Within r2SCAN, rhombohedral ordered Ga$_{0.4}$Al$_{0.6}$P$_{0.2}$As$_{0.8}$ in No. 160 is found to have a V/N of 22.3 A^3/atom. cubic BaLu$_{2}$Se$_{4}$ in No. 227 was studied in AM05, where its V/N equals 32.2 A^3/atom. In experiments on BaLu2Se4 (Pnma), the volume is 27.54 Å³/atom (293 K, diffraction). rhombohedral PdGaO$_{2}$ in No. 166 was studied in HSE06, where its V/N equals 11.3 A^3/atom. cubic Ni$_{3}$PdIn$_{8}$ in No. 221 was studied in PBEsol, where its V/N equals 19.8 A^3/atom. tetragonal Ba$_{2}$PtAgN in No. 123 was studied in HSE06, where its V/N equals 25.9 A^3/atom. tetragonal MoMgZn$_{2}$ in No. 123 was studied in r2SCAN+SOC, where its V/N equals 15.5 A^3/atom. Within LDA, trigonal Sc$_{2}$InN$_{3}$ in No. 164 (-0.5% uniaxial deformation along [0001]) is found to have a V/N of 11.2 A^3/atom. Within rVV10, monoclinic C$_{2}$Cl$_{4}$S$_{2}$ in No. 14 (pressurized to 1.5 GPa) is found to have a V/N of 19.6 A^3/atom. Within PBEsol, cubic LaSrMg$_{4}$ in No. 216 is found to have a V/N of 28.8 A^3/atom. Within MS1, monoclinic ordered Y$_{2}$NBr$_{1.5}$Cl$_{1.5}$ in No. 8 is found to have a V/N of 26.3 A^3/atom. LaYPdGa in Amm2 was studied in r2SCAN, where its V/N equals 25.2 A^3/atom. PbGe7 in I-42m was studied in HSE06, where its V/N equals 24.9 A^3/atom. Within LDA, tetragonal Sb$_{4}$AlNAs$_{4}$ in No. 82 (+1% uniaxial deformation along [110]) is found to have a V/N of 23.4 A^3/atom. orthorhombic MgZr$_{3}$Au$_{2}$NiAl$_{2}$ in No. 38 was studied in AM05, where its V/N equals 17.7 A^3/atom. Within r2SCAN, cubic YSeCl in No. 216 is found to have a V/N of 25.6 A^3/atom. hexagonal LaAuPb in No. 186 was studied in PBEsol, where its V/N equals 26.3 A^3/atom.